{"formula": "Na4SiGeSO5", "sg": "Cm", "xc": "r2SCAN meta-GGA", "calculated Eg [eV]": 3.33}
{"formula": "In4AlAs5", "sg": "I-4m2", "case": "Mg_In defect (site 1 of 2), x_Mg = 25%", "xc": "PBE+D3(BJ)", "calculated width of the largest electronic gap close to EF [eV]": 0.281, "calculated HOMO-LUMO gap [eV]": 0.000}
{"formula": "wurtzite ZnSe(10-10) surface", "case": "13.8 Å thick film", "xc": "r2SCAN meta-GGA", "surface energy [J m⁻²]": 0.38, "measured": "ZnSe (F-43m): surface energy = 0.6 J/m² ((110) face, fracture energy, fracture experiments)"}
{"formula": "Ba3TaNbO8", "sg": "R3m", "xc": "HSE06@PBE", "calculated Eg [eV]": 6.14}
{"formula": "WTiO4(100) surface", "sg": "I-4m2", "case": "3.9 Å thick film", "xc": "DFT (PBEsol)", "average nearest-neighbor distance ⟨dNN⟩ [angstrom]": 1.856, "geometric slab thickness excluding atomic radii [angstrom]": 2.916, "minimum interatomic distance [angstrom]": 1.781}
{"formula": "SrPbTe2", "sg": "R-3m", "case": "(11-20) surface, 9.4 Å film", "xc": "DFT (PBE)", "average nearest-neighbor distance ⟨dNN⟩ [angstrom]": 3.123, "geometric slab thickness excluding atomic radii [angstrom]": 7.290, "minimum interatomic distance [angstrom]": 3.064}
{"formula": "MoPt2-type VPt2(010) surface", "case": "5.7 Å thick film", "xc": "MEAM (force field)", "surface energy [J m⁻²]": 2.70}
{"formula": "2H-WTe2", "case": "two-dimensional structure, 2L", "xc": "DFT-LDA", "electron affinity [eV]": 3.89}
{"formula": "CdSnPbCl6", "sg": "P312", "xc": "PET-OMat-S (machine-learned potential)", "bulk modulus K [GPa]": 33}
{"formula": "cassiterite (SnO2)", "case": "(100) facet, 11.9 Å thick film", "xc": "DFT (PBEsol)", "surface energy [J m⁻²]": 1.30}
{"formula": "GeBiSbSe4", "sg": "R3m", "case": "two-dimensional structure, 1-layer slab", "xc": "r2SCAN+rVV10", "calculated Eg [eV]": 0.27}
{"formula": "rutile GeO2", "sg": "P42/mnm", "case": "(100) surface, 6.7 Å film", "xc": "HSE06@PBE", "calculated direct gap Eg,dir [eV]": 3.896, "measured": "bulk GeO2 (rutile, P42/mnm): band gap = 4.68 eV (10 K, optical absorption)"}